DFT results

Calculations on a two-dimensional (2D) nanosheet of ZrHfS$_3$Se with PBE yield an E$_{vac}$ − E$_{VBM}$ of 5.92 eV.

Calculations on a two-dimensional (2D) nanosheet of Zr$_3$SeS$_5$ with PBEsol (remark: doubtful: the cell and its end members may not have kept one structure) yield an alloy formation energy referenced to the corresponding ZrSe$_2$ and ZrS$_2$ sheets of -0.350 meV/atom.

Calculations on the (100) facet of D0a Ni$_3$Nb (thickness t = 8.4 Å) with r2SCAN yield a nearest-neighbor distance averaged over all atoms of 2.493 Å, a vertical distance between the film's topmost and bottommost nuclei of 6.275 Å and a shortest interatomic distance d$_{min}$ of 2.420 Å.

Calculations on rhombohedral Mo$_3$WTa$_3$ (R3m) (with -2.25% equibiaxial strain applied parallel to (0001)) with r2SCAN+rVV10 yield an average DOS within approximately ±0.4 eV of the Fermi level of 0.469 states/eV per atom.

Calculations on the (11-20) surface of R8 Sn (R-3) (18.3 Å film, hydrogen-capped) with RPBE+D3 yield an average DOS within approximately ±0.2 eV of the Fermi level of 0.069 states/eV per atom.

With PBEsol, we obtain for the (010) surface of HfSiO4 (Cmmm) (13.1 Å film) an E$_{vac}$ − E$_{CBM}$ of 5.49 eV.

With PBEsol, we obtain for Co substituting for Pt in Ir7Pt (Cmmm) (1 in 4) a ΔE$_{sub}$ of -0.23 eV.

Calculations on the (11$\bar{2}$0) facet of hexagonal AuPt (P$\bar{6}$m2) (thickness t = 8.3 Å) with MACE-MPA-0 (machine-learned potential) yield a surface energy γ of 1.33 J m-2.

With LAK, we obtain for rhombohedral Al$_7$Ga$_7$Sb$_2$As$_{12}$ (R3) (far configuration) (remark: doubtful: it includes the strain energy of another functional's geometry) a pair association energy (negative favors association) of 0.030 eV.

With PBE+D3(BJ), we obtain for hexagonal NbSe$_2$ (P6$_3$/mmc) a lattice constant a of 3.424 Å, a lattice parameter c of 12.17 Å, a calculated density of 6.742 g cm⁻³, a nearest-neighbor distance averaged over all atoms of 2.593 Å and a mean layer spacing of 6.083 Å. Experiment gives it a = 3.447, c = 12.55 Å (powder XRD) and a density of 6.28 g/cm³.

With HSE06@PBE, we obtain for a two-dimensional (2D) nanosheet of monoclinic Ga$_2$In$_4$TeSe$_5$ (Cm) (2-layer slab) a calculated E$_{gap}$ of 1.56 eV.

Calculations on the (010) facet of orthorhombic TiSiO$_4$ (Cmmm) (thickness t = 12.6 Å) with PBEsol yield an E$_{vac}$ − E$_{VBM}$ of 7.69 eV.

Calculations on a two-dimensional (2D) nanosheet of monoclinic Nb$_2$SeS$_3$Br$_4$ (Cm) (number of layers: 1) with optB88-vdW yield an E$_{vac}$ − E$_{VBM}$ of 5.76 eV.

With PBE, we obtain for a two-dimensional (2D) nanosheet of BiSbSTe$_2$ an electron effective mass of 0.10 mₑ.

Calculations on NbW3S4Se4 (P3m1) with LDA yield an average DOS within approximately ±0.4 eV of the Fermi level of 0.202 states/eV per atom.

Calculations on triclinic BiSi$_{15}$ (P$\bar{1}$) (near configuration) with PET-OMAD-S (machine-learned potential) yield a pair association energy (negative favors association) of 0.193 eV.